Crystal & Symmetry & Case & Theory & Remark & Result & observed \\
\hline
ordered Sb$_2$S$_{0.5}$Te$_{2.5}$ & #1 & neutral missing Sb atom ($\mathrm{V_{Sb}}$) (site 2 of 4), simulation box of 30 atoms & PBE+D3(BJ) & - & theoretical max. energy gap near E$_F$ 0.208 eV; theoretical HOMO-LUMO energy gap ΔE$_{HL}$ 0.000 eV & - \\
In2AlP2As & P3m1 & - & DFT-PBEsol & - & theoretical max. energy gap near E$_F$ 0.604 eV; theoretical HOMO-LUMO energy gap ΔE$_{HL}$ 0.604 eV & - \\
θ-Al$_2$O$_3$ & #12 & neutral missing O atom ($\mathrm{V_{O}}$) (site 1 of 3), simulation box of 30 atoms & PBEsol+D3(BJ) & - & theoretical max. energy gap near E$_F$ 3.115 eV; theoretical HOMO-LUMO energy gap ΔE$_{HL}$ 3.115 eV & undoped Al2O3 (θ, C2/m): band gap = 7.4 eV \\
ordered GeS$_{0.5}$Se$_{0.5}$ & #31 & - & DFT (LDA) & - & theoretical max. energy gap near E$_F$ 0.715 eV; theoretical HOMO-LUMO energy gap ΔE$_{HL}$ 0.715 eV & GeS0.5Se0.5 (alloy, Pnma): band gap = 1.28 eV (optical absorption) \\
C4 Si3 Ti1 & #156 & N dopant on a C site ($\mathrm{N_{C}}$) (site 4 of 4), 1-in-16 replacement & HSE03 & - & theoretical max. energy gap near E$_F$ 1.375 eV; theoretical HOMO-LUMO energy gap ΔE$_{HL}$ 0.000 eV & - \\
ordered Sn$_{0.25}$Si$_{0.5}$Ge$_{0.25}$O$_2$ & #1 & - & DFT (LDA) & - & theoretical max. energy gap near E$_F$ 3.149 eV; theoretical HOMO-LUMO energy gap ΔE$_{HL}$ 3.149 eV & - \\
AgCuS & Cmcm & - & HSEsol & - & theoretical max. energy gap near E$_F$ 1.064 eV; theoretical HOMO-LUMO energy gap ΔE$_{HL}$ 1.064 eV & AgCuS (room-temperature orthorhombic (beta), Cmc21): band gap = 0.9 eV (optical diffuse reflectance) \\
ordered In$_{0.25}$Ga$_{0.5}$Al$_{0.25}$As & #115 & Cd dopant on an In site ($\mathrm{Cd_{In}}$), 1-in-4 replacement & DFT-PBEsol & - & theoretical max. energy gap near E$_F$ 0.298 eV; theoretical HOMO-LUMO energy gap ΔE$_{HL}$ 0.000 eV & - \\
W4Se5Te3 & P1 & neutral Se vacancy (site 3 of 5), 24-atom cell & HSE06@PBE & - & theoretical max. energy gap near E$_F$ 0.924 eV; theoretical HOMO-LUMO energy gap ΔE$_{HL}$ 0.924 eV & - \\
Bi2 Ge1 Sb2 Te7 & #156 & - & rev-vdW-DF2 & - & theoretical max. energy gap near E$_F$ 0.247 eV; theoretical HOMO-LUMO energy gap ΔE$_{HL}$ 0.247 eV & - \\
Al2 In1 S6 Sc1 & #146 & Ge dopant on an Al site ($\mathrm{Ge_{Al}}$) (site 1 of 2), 1-in-8 replacement & PBE0 & doubtful & theoretical max. energy gap near E$_F$ 1.333 eV; theoretical HOMO-LUMO energy gap ΔE$_{HL}$ 1.333 eV & - \\
alpha-cristobalite SiO$_2$ & - & - & DFT-PBEsol & - & theoretical max. energy gap near E$_F$ 5.551 eV; theoretical HOMO-LUMO energy gap ΔE$_{HL}$ 5.551 eV & SiO2 (amorphous, fused silica): band gap = 9.0 eV (298 K) \\
ordered Mg$_{0.2}$Cd$_{0.6}$Zn$_{0.2}$Te & #8 & Bi dopant on a Te site ($\mathrm{Bi_{Te}}$) (next to 1 Cd and 3 Mg), 1-in-15 replacement & DFT-PBEsol & doubtful: the moment doesn't fit the electron count, so bands are partly filled on this k-mesh & theoretical max. energy gap near E$_F$ 0.550 eV; theoretical HOMO-LUMO energy gap ΔE$_{HL}$ 0.000 eV & - \\
ordered Sn$_{0.2}$Si$_{0.8}$C & #160 & Ge dopant on a Si site ($\mathrm{Ge_{Si}}$) (site 4 of 4), 1-in-28 replacement & PBE0+D3(BJ) & - & theoretical max. energy gap near E$_F$ 2.559 eV; theoretical HOMO-LUMO energy gap ΔE$_{HL}$ 2.559 eV & - \\
ordered Hf$_{0.75}$Zr$_{0.25}$O$_2$ & #38 & neutral missing O atom ($\mathrm{V_{O}}$) (site 4 of 6), simulation box of 24 atoms & PBE0@PBE & - & theoretical max. energy gap near E$_F$ 3.535 eV; theoretical HOMO-LUMO energy gap ΔE$_{HL}$ 2.914 eV & - \\
K1 La1 O6 Ti2 & #38 & neutral missing O atom ($\mathrm{V_{O}}$) (site 2 of 3), simulation box of 40 atoms & DFT-HSE06 & doubtful: the moment doesn't fit the electron count, so bands are partly filled on this k-mesh & theoretical max. energy gap near E$_F$ 3.000 eV; theoretical HOMO-LUMO energy gap ΔE$_{HL}$ 0.000 eV; M$_{tot}$ per cell 1 μ_B; largest atomic spin magnetic moment 0.079 μ_B & - \\
calcite-type ZnCO$_3$ & - & neutral O interstitial ($\mathrm{O_{i}}$), simulation box of 40 atoms & mBJ & - & theoretical max. energy gap near E$_F$ 5.850 eV; theoretical HOMO-LUMO energy gap ΔE$_{HL}$ 5.850 eV & - \\
Hf1 S5 Se1 Sn2 & #156 & P dopant on a Se site ($\mathrm{P_{Se}}$), 1-in-4 replacement & PBE+D3(BJ) & doubtful: the moment doesn't fit the electron count, so bands are partly filled on this k-mesh & theoretical max. energy gap near E$_F$ 0.309 eV; theoretical HOMO-LUMO energy gap ΔE$_{HL}$ 0.000 eV & - \\
cooperite (PtS) & - & -1% biaxial strain in the (001) plane & DFT-PBE & - & theoretical max. energy gap near E$_F$ 0.521 eV; theoretical HOMO-LUMO energy gap ΔE$_{HL}$ 0.521 eV & PtS (tetragonal, B17, P42/mmc): band gap = 0.64 eV (polycrystal, thermal gap, p-type) \\
ordered ScGa$_{0.5}$Al$_{0.5}$O$_3$ & #146 & - & DFT-r2SCAN & - & theoretical max. energy gap near E$_F$ 4.951 eV; theoretical HOMO-LUMO energy gap ΔE$_{HL}$ 4.951 eV & - \\
cuprite-structure Ag$_2$O & - & neutral missing O atom ($\mathrm{V_{O}}$), simulation box of 48 atoms & r²SCANh & - & theoretical max. energy gap near E$_F$ 1.550 eV; theoretical HOMO-LUMO energy gap ΔE$_{HL}$ 1.550 eV & undoped Ag2O (Pn-3m): band gap = 1.2 eV (approximate value) \\
ordered Mg$_{0.75}$Zn$_{0.25}$Se & #166 & Br dopant on a Se site ($\mathrm{Br_{Se}}$) (next to 3 Mg and 3 Zn), Br doping level: 6.25% & DFT-PBEsol & - & theoretical max. energy gap near E$_F$ 0.933 eV; theoretical HOMO-LUMO energy gap ΔE$_{HL}$ 0.000 eV & - \\
ordered W$_{0.75}$Mo$_{0.25}$S$_2$ & #44 & - & r²SCAN+rVV10 & - & theoretical max. energy gap near E$_F$ 0.927 eV; theoretical HOMO-LUMO energy gap ΔE$_{HL}$ 0.927 eV & W0.75Mo0.25S2 (alloy, P63/mmc): optical gap = 1.9 eV (1 layer, reflectance contrast at room temperature) \\
ordered Ga$_{1.5}$Al$_{0.5}$O$_3$ & #146 & - & PBE0@PBE & - & theoretical max. energy gap near E$_F$ 5.405 eV; theoretical HOMO-LUMO energy gap ΔE$_{HL}$ 5.405 eV & Ga1.5Al0.5O3 (alloy, monoclinic beta, C2/m): band gap = 5.15 eV (film, XPS energy loss onset) \\